According to r2SCAN meta-GGA, B2 NiGa [Pm-3m] has a shear modulus of 50 GPa and a Young's modulus of 138 GPa. At the r2SCAN+U level, Al2 Ge2 Na1 Ni2 O12 Sb1 [No. 2] shows a bulk modulus of 69 GPa. According to r2SCAN meta-GGA, C4 O2 Ti5 [No. 12] has a formation energy of -1.5 eV per atom. According to r2SCAN meta-GGA, Cs3Ta2As4O12Cl [P-1] has a shear modulus of 13 GPa and a Young's modulus of 33 GPa. According to r2SCAN meta-GGA, calcite-type ScBO₃ has a volume of 10 Å³ per atom. As measured, it has a volume of 9.93 Å³/atom (diffraction). According to HSE06 hybrid DFT, Bi1 In1 O6 W1 [No. 29] has a computed band gap of 3.2 eV. At the r2SCAN meta-GGA level, the Al23 B48 Lu1(0001) surface [No. 191] shows a work function of 3.8 eV. At the r2SCAN+rVV10 level, the Al2 Cu1 N4 P1(101) surface [No. 121] (remark: may be polar) shows a surface energy of 2.8 J/m².